{"compound": "CeAg₂As₂", "space_group": "P3̄m1", "method": "DFT (PBE)", "unit-cell edge length a [Å]": 4.350, "lattice parameter c [Å]": 6.830, "theoretical density [g cm⁻³]": 7.502, "avg. NN distance r_NN [Å]": 2.745, "smallest first-neighbour distance of arsenic [Å]": 2.693, "first-shell As bond distance (max.) [Å]": 2.952}
{"compound": "BaMnSb2", "space_group": "I-4m2", "system": "at 8 GPa", "method": "r2SCAN meta-GGA", "unit-cell edge length a [Å]": 4.301, "lattice parameter c [Å]": 23.12, "theoretical density [g cm⁻³]": 6.767, "avg. NN distance r_NN [Å]": 2.953}
{"compound": "Ni₂GeSi", "space_group": "Pmn2₁", "system": "+1.5% uniaxial strain along [001]", "method": "DFT (PBEsol)", "unit-cell edge length a [Å]": 3.347, "cell parameter along the b axis [Å]": 5.251, "lattice parameter c [Å]": 5.699, "theoretical density [g cm⁻³]": 7.232, "avg. NN distance r_NN [Å]": 2.297, "smallest first-neighbour distance of nickel [Å]": 2.258}
{"compound": "SnFe₂PbO₆", "space_group": "R3", "system": "-1.6% uniaxial strain along [0001]", "method": "DFT (PBEsol)", "unit-cell edge length a [Å]": 5.406, "lattice parameter c [Å]": 13.88, "theoretical density [g cm⁻³]": 7.569, "avg. NN distance r_NN [Å]": 2.005, "smallest first-neighbour distance of lead [Å]": 2.412, "first-shell Pb bond distance (max.) [Å]": 2.584}
{"compound": "HfZrPb₂O₆", "space_group": "R3m", "system": "+0.8% uniaxial strain along [0001]", "method": "r2SCAN meta-GGA", "unit-cell edge length a [Å]": 5.856, "lattice parameter c [Å]": 14.69, "theoretical density [g cm⁻³]": 8.906, "avg. NN distance r_NN [Å]": 2.112, "average lateral strain [%]": -0.189}
{"compound": "WTiO₅", "space_group": "I4mm", "system": "at 9 GPa", "method": "DFT (PBE)", "unit-cell edge length a [Å]": 5.127, "lattice parameter c [Å]": 8.793, "theoretical density [g cm⁻³]": 4.478, "avg. NN distance r_NN [Å]": 1.825, "smallest first-neighbour distance of titanium [Å]": 1.821, "first-shell Ti bond distance (max.) [Å]": 1.865}
{"compound": "Cr₂AuLi₃O₆", "space_group": "C2/m", "method": "PBE+U", "unit-cell edge length a [Å]": 5.178, "cell parameter along the b axis [Å]": 9.143, "lattice parameter c [Å]": 5.235, "β angle of the conventional unit cell [deg]": 106.5}
{"compound": "Al₂LuYO₆", "space_group": "I4̄2m", "method": "DFT (PBE)", "unit-cell edge length a [Å]": 5.224, "lattice parameter c [Å]": 7.425, "theoretical density [g cm⁻³]": 6.782, "avg. NN distance r_NN [Å]": 1.967}
{"compound": "Sn₃Ge₃N₈", "space_group": "Pm", "system": "+0.75% biaxial strain in the (001) plane", "method": "DFT (PBEsol)", "unit-cell edge length a [Å]": 8.345, "cell parameter along the b axis [Å]": 3.270, "lattice parameter c [Å]": 8.439, "theoretical density [g cm⁻³]": 5.659, "avg. NN distance r_NN [Å]": 1.904, "smallest first-neighbour distance of tin [Å]": 1.993}
{"compound": "Sn₂Ba₃Te₇", "space_group": "I4/mmm", "system": "at 2 GPa", "method": "DFT (PBEsol)", "unit-cell edge length a [Å]": 5.446, "lattice parameter c [Å]": 27.73, "theoretical density [g cm⁻³]": 6.229, "avg. NN distance r_NN [Å]": 2.976, "smallest first-neighbour distance of tellurium [Å]": 2.708, "first-shell Te bond distance (max.) [Å]": 3.174}
{"compound": "MgIn2S4", "space_group": "Fd-3m", "method": "DFT (PBEsol)", "unit-cell edge length a [Å]": 10.75, "theoretical density [g cm⁻³]": 4.090, "avg. NN distance r_NN [Å]": 2.505, "smallest first-neighbour distance of magnesium [Å]": 2.463, "first-shell Mg bond distance (max.) [Å]": 2.463, "experiment": "a = 10.687 Å (diffraction), density = 4.132 g/cm³ (spinel, X-ray density)"}
{"compound": "Ti3CrZn2C", "space_group": "Fd-3m", "method": "DFT (PBE)", "unit-cell edge length a [Å]": 11.59}
{"compound": "FeSi-type RuSi", "space_group": "P2₁3", "method": "DFT (PBEsol)", "unit-cell edge length a [Å]": 4.690, "theoretical density [g cm⁻³]": 8.316, "avg. NN distance r_NN [Å]": 2.380, "experiment": "a = 4.706 Å, density = 8.3 g/cm³ (cubic, T^4)"}
{"compound": "Ga₂In₄P₃Sb₂As", "space_group": "Cm", "method": "DFT (PBEsol)", "unit-cell edge length a [Å]": 13.91, "cell parameter along the b axis [Å]": 4.219, "lattice parameter c [Å]": 12.02, "theoretical density [g cm⁻³]": 5.241, "avg. NN distance r_NN [Å]": 2.515, "β angle of the conventional unit cell [deg]": 114.9}
{"compound": "CrN", "space_group": "I4/mmm", "method": "DFT (PBE)", "unit-cell edge length a [Å]": 2.932, "lattice parameter c [Å]": 4.119, "theoretical density [g cm⁻³]": 6.189, "avg. NN distance r_NN [Å]": 2.060, "smallest first-neighbour distance of nitrogen [Å]": 2.060, "first-shell N bond distance (max.) [Å]": 2.073, "experiment": "CrN (fcc, Fm-3m): density = 6.12 g/cm³"}
{"compound": "Zn₄CdMg₃O₈", "space_group": "Pm", "system": "+1.2% biaxial strain in the (001) plane", "method": "r2SCAN meta-GGA", "unit-cell edge length a [Å]": 5.301, "cell parameter along the b axis [Å]": 6.701, "lattice parameter c [Å]": 5.613, "theoretical density [g cm⁻³]": 4.788, "avg. NN distance r_NN [Å]": 1.983, "smallest first-neighbour distance of cadmium [Å]": 2.169}